Simulation summary

crystal & space group & theory & V/N [Å³ per atom] & measured \\
\hline
O3-type NaCrS$_2$ & R-3m, No. 166 & PET-OMat-S (machine-learned potential) & 18 & volume = 17.77 Å³/atom (300 K, diffraction) \\
LaScO$_3$ & P3m1, No. 156 & SevenNet-0 (machine-learned potential) & 14 & LaScO3 (Pnma): volume = 13.31 Å³/atom (diffraction) \\